Calculated properties

In experiments on TaN (hexagonal, P-62m), the cohesive energy is 7.8 eV per atom (atomization enthalpy at 298 K, thermochemical cycle). In experiments on TaN (phase not stated), the density is 13.7 g/cm³. With r2SCAN, we obtain for theta-TaN (P-6m2) a mass per unit volume of 15.03 g/cc, an energy above the lowest-energy combination of other phases of 22 meV/atom, a crystal binding energy relative to isolated atoms of 7.71 eV per atom and a density of states at the Fermi energy of 0.03 per eV per atom.
With HSE06, we obtain for SrCu<sub>2</sub>ZnO<sub>4</sub> (P4/mmm) a computed bandgap of 2.11 eV.
Calculations on ThP<sub>2</sub>O<sub>7</sub> (P2<sub>1</sub>/m) with the Bethe-Salpeter equation (on r²SCAN's bands) yield a S<sub>1</sub> exciton binding energy (BSE) of 1.845 eV, an E(first bright exciton) − E(S<sub>1</sub>) of 285 meV, a total oscillator strength f<sub>tot</sub> of the first bright exciton of 0.13 per nm³, a f<sub>osc</sub> (first bright exciton, optimal polarization) of 0.4 per nm³ and a singlet–triplet exchange splitting of the lowest exciton of 5.4 meV.
Calculations on YHfRhAs<sub>2</sub> (R3m) with HSE06 yield a computed direct gap E<sub>g</sub>^dir of 0.77 eV.
Calculations on CsNa<sub>2</sub>VO<sub>4</sub> (I-42m) with r2SCAN yield a net spin moment of 0.00 μ_B/atom.
With r²SCAN+rVV10, we obtain for AgFeCl<sub>6</sub> (P2/m) a ΔH<sub>f</sub> of -0.76 eV per atom.
With r²SCAN+rVV10, we obtain for NaU<sub>2</sub>Cl<sub>6</sub> (P-3) (remark: the magnetic order is undecided) a maximum local magnetic moment of 3.09 μ_B, a magnetization of 0.38 T, a magnitude of the spin polarization at the Fermi level of 100 % and an energy of the lowest non-ferromagnetic order relative to the ferromagnetic state of 2 meV per magnetic atom.
With r2SCAN, we obtain for Li<sub>7</sub>Ni (Fm-3m) a volume per atom of 16.3 A^3/atom.
With PBE, we obtain for NaB<sub>2</sub>F<sub>7</sub> (C2/c) (spin-unpolarized) a mass per unit volume of 2.05 g/cc and a crystal binding energy relative to isolated atoms of 5.07 eV per atom.
With HSE06, we obtain for LiNbO3-type MgSnO<sub>3</sub> a net spin moment of 0.00 μ_B/atom.
Calculations on HgMo<sub>3</sub>Se<sub>3</sub> (P6<sub>3</sub>/m) with r2SCAN yield a mass per unit volume of 6.84 g/cc, an energy above the lowest-energy combination of other phases of 76 meV/atom and a crystal binding energy relative to isolated atoms of 3.97 eV per atom.
With r²SCAN+rVV10, we obtain for Na<sub>3</sub>LaI<sub>3</sub>Br<sub>3</sub> (P2<sub>1</sub>/c) a mass per unit volume of 4.21 g/cc and a crystal binding energy relative to isolated atoms of 3.39 eV per atom.
When Ba2MnTeO6 (Fm-3m) is measured, the Curie-Weiss temperature is -168 K (from the magnetic susceptibility, on a powder). With r²SCAN+U fit to orders, we obtain for Ba2MnTeO6 (Fm-3m) (transition: Néel) a mean-field Néel temperature T_N from energy mapping of 66 K, a θ<sub>CW</sub> (fit to energies of magnetic configurations) of -183 K, a magnon bandwidth from energy mapping of 13 meV and a spin-wave speed c from a spin model fitted to the energies of magnetic orderings of 8.2 km s⁻¹.
With r²SCAN+U+V (U and V by linear response), we obtain for MnCrCl4 (Fdd2) (element: Cr) a largest magnetic moment on any atom calculated with r2SCAN+U+V of 4.54 μ_B.
With r2SCAN, we obtain for ScZrGe (P4/nmm) a volume per atom of 20.9 A^3/atom.
In experiments on Fe4O5 (Cmcm), the volume is 9.94 Å³/atom (diffraction). With r²SCAN+U, we obtain for Fe<sub>4</sub>O<sub>5</sub> (C2/m) a volume per atom of 10.8 A^3/atom.